Computed values

compound	symmetry	system	method	remark	result	experiment
BaSrBiNbO6	I-4	-	PBEsol	-	maximum phonon frequency at Γ (simulation cell) 743.1 1/cm	-
Sn2SeS3	P1	-	PBEsol	-	volume 28.3 Å³/atom	-
WMo3S4Se4	Cm	vanadium on the molybdenum site (site 3 of 3), V doping level: 8.33%	PBE+D3(BJ)	doubtful	total magnetization of the cell 0.159 Bohr magnetons; maximum site-projected spin moment 0.033 Bohr magnetons	-
ZnSiN2	P3m1	(11-20) facet, 9.2 Å thick	RPBE	doubtful: it includes the strain energy of another functional's geometry	surface energy 0.85 J m⁻²	-
TiTe2	Fd-3m	(001) surface, 5.4 Å film	PBE	doubtful: it includes the strain energy of another functional's geometry	surface energy 0.30 J m⁻²	-
ZrSn3S8	C2/m	Sb substituting for S (site 3 of 4), 12.5% Sb	r²SCAN+D3(BJ)	-	a 25.71 angstrom; unit cell dimension b 3.664 angstrom; lattice parameter c 6.450 angstrom; average of the 3 shortest interatomic distances from the doping site 2.913 angstrom; relative change in volume per atom 7.150 %	-
BeCdSn2P4	I-4	Ga_Sn (site 1 of 2), 1 of 8 replaced	PBE	-	ΔE_sub -0.06 eV	-
1T-Nb2CS2	P-3m1	sheet, 1 layer	PBE+rVV10L	doubtful: it includes the strain energy of another functional's geometry	formation energy -0.89 eV atom⁻¹	-
rutile GeO2	P4_2/mnm	v_Ge^0, oxygen-rich, 24 atoms/cell	SevenNet-0 (machine-learned potential)	-	defect formation enthalpy ΔHf 6.47 eV	-
InGa2AlSb4	Pmm2	v_Al^0, 32-atom cell, chemical potentials of the pure elements	MACE-MPA-0 (machine-learned potential)	-	defect formation enthalpy ΔHf 1.40 eV	-
Ba3SrMo4O16	P1	v_O^0 (site 7 of 16), 24-atom supercell	HSE06@PBE	-	calculated widest band gap in the vicinity of the Fermi level 3.183 eV; calculated gap between the highest occupied and lowest unoccupied levels 2.554 eV	-
Al2InGaO6	R3	-	MS2	doubtful: it includes the strain energy of another functional's geometry	ΔH_mix relative to In3GaO6 (R3) and Al3GaO6 (R3) 26.37 meV/atom	-
CoZrP2	P4/nmm	Hf_Zr, Hf doping level: 12.5%	PBEsol	-	D(E) averaged from about 0.4 eV below to about 0.4 eV above EF 0.626 states/eV per atom	-
TaWSe4	P-6m2	P_Se (next to 3 Ta), 1 of 16 replaced	rev-vdW-DF2	-	ΔE_sub 1.29 eV	-
Ti2NbN3	Immm	-	PET-OMat-S (machine-learned potential)	without LO-TO splitting	highest phonon wavenumber at q = 0 (without LO–TO splitting) 549 1/cm	-
NaLiTa2O6	R3	W substituting for Ta (site 2 of 2), 1 in 8	PBEsol	-	ΔE_sub 3.17 eV	-
TaNb2C3	Immm	(010) facet, 9.0 Å thick	r²SCAN	doubtful: the k-mesh, or the interpolation on it, may be too coarse	D(E) averaged from about 0.2 eV below to about 0.2 eV above EF 0.356 states/eV per atom	-
Pb2ZrTiO6	P4mm	F_O (next to 1 Zr), 1 of 18 replaced	SevenNet-0 (machine-learned potential)	-	ΔE_sub -0.53 eV	-
CoPd	P-6m2	(11-20) facet, 7.9 Å thick	PBE	-	total magnetic moment per atom 1.14 Bohr magnetons per atom	-
In4AlN2Sb3	Cm	Te_Sb (next to 4 In), 1 of 9 replaced	PBE	-	ΔE_sub -0.59 eV	-
3C-SiC	F-43m	-	LDA	-	volume 10.1 Å³/atom	volume = 10.35 Å³/atom (diffraction)
IrNi3	R-3m	(11-20) facet, 5.2 Å thick	optB88-vdW	doubtful: it includes the strain energy of another functional's geometry	surface energy 2.79 J m⁻²	-
MgHgSe2	R3m	(11-20) facet, 10.7 Å thick	PBEsol	-	IP 5.71 eV	-
ZrTiSi2	P2_1/m	-	r²SCAN	doubtful: it includes the strain energy of another functional's geometry	formation energy -0.86 eV atom⁻¹	-